HZn₂PS₅ (space group P1̄) by DFT-PBEsol -> hole mass (harmonic mean over directions) 1.088 m_e
BaIn₆Si₂ (space group P4/mmm) by PET-OMAD-S (machine-learned potential) (remark: without LO-TO splitting) -> highest zone-center phonon frequency 349 cm-1
Heusler MnCo₂Si (space group Fm3̄m), -1.2% (001) biaxial strain by PBEsol+SOC -> density of states within about 0.2 eV of the Fermi level 0.307 states/eV per atom, largest spin moment on one atom 2.921 μB, largest orbital moment on one atom, in size 0.026 μB; vs experimental value: unstrained MnCo2Si (Heusler, Fm-3m): ordered moment 3.57 μB (for Mn)
Ca₂Pt₂Al (space group Immm) by PET-OMat-S (machine-learned potential) -> formation energy -0.99 eV/atom
MnN (space group I4/mmm), -1% biaxial strain in the (001) plane by DFT-PBEsol -> volume 8.4 Å³/atom
Co2Cu (space group P2/m) by MACE-MPA-0 (machine-learned potential) -> formation energy 0.13 eV/atom
Hf₃GaC₂ (space group P6₃/mmc) by PET-MAD-S 1.6 (machine-learned potential) -> lowest optical phonon at the zone centre (negative if imaginary) 44.26 cm⁻¹
BaZn₂Bi₂ (space group P3̄m1) by DFT-PBEsol (remark: without LO-TO splitting) -> highest zone-center phonon frequency 143 cm-1
columbite-type tin(IV) oxide, -1.2% uniaxial deformation along [001] by TASK -> theoretical band gap 3.09 eV; vs experimental value: SnO2 (Pbcn): band gap 3.74 eV (film, optical transmission)
CoPt (space group P-3m1), -0.5% biaxial strain in the (0001) plane by PBEsol+DMFT -> largest lasting moment of a d shell in the paramagnet 1.218 μB, largest instantaneous moment of a d shell 1.774 μB, mass enhancement of the quasiparticles 2.608
MoNi₃ (space group Pmmn), +1.2% (010) biaxial strain by EAM (force field) (remark: doubtful: it relaxed to a cell whose proportions differ from the given one's by over 8%) -> volume 12.2 Å³/atom; vs experimental value: unstrained MoNi3 (Pmmn): volume 11.90 Å³/atom (diffraction)
AgAl₃Bi₂Se₂ (space group P4̄m2) by MS-PBEl -> volume 28.8 Å³/atom
NiNa₂Mn₂O₆ (space group R3) by B1WC -> largest spin moment on one atom 2.874 μB
Ti₂TaNi (space group P4/mmm) by DFT-PBEsol -> volume 15.1 Å³/atom
silicon(IV) oxide (SiO₂) (space group P2₁2₁2₁), +0.5% (001) biaxial strain by DFT-PBEsol -> volume 15.1 Å³/atom; vs experimental value: unstrained SiO2 (P212121): volume 15.57 Å³/atom (diffraction)
HfCoSi (space group Pnma), -2% biaxial strain in the (010) plane by DFT (r2SCAN) -> volume 13.8 Å³/atom
Pb₃Cd₂S₅ (space group I4/mmm) by hybrid DFT (HSE06) -> lattice constant a 4.140 Å, lattice constant c 28.33 Å, density 6.885 g/cm³, mean distance to the nearest neighbour 2.710 Å
Au₂MgSiS₃Se (space group Cm) by DFT (r2SCAN) -> density 5.768 g/cm³, mean distance to the nearest neighbour 2.251 Å, lattice constant a 7.938 Å, lattice constant b 7.903 Å, lattice constant c 6.913 Å, β of the conventional cell 124.4 °
Cd₄MnS₄Se (space group I4̄), AFM stacking of FM (101) layers by hybrid DFT (HSE06) -> theoretical band gap 2.15 eV
ordered TiNiSi₀.₅Ge₀.₅ (space group P2₁/m), 8 GPa by DFT (r2SCAN) (remark: doubtful: the average over energy may be far from the value at the Fermi level itself, and can even change the other way) -> density of states within about 0.4 eV of the Fermi level 0.449 states/eV per atom
SnMo₂Se₈ (space group P3̄m1) by rVV10 -> formation energy 0.00 eV/atom
Ti₂GaN (space group P6₃/mmc), +1.6% uniaxial deformation along [11̄00] by MS1 -> density of states within about 0.2 eV of the Fermi level 0.402 states/eV per atom
molybdenum triselenide (MoSe₃) (space group P2₁/c) by DFT-PBEsol -> volume 22.0 Å³/atom
LiTaS₃ (space group Pnma), +1% (010) biaxial strain by evGW0@r2SCAN -> theoretical smallest direct gap 1.667 eV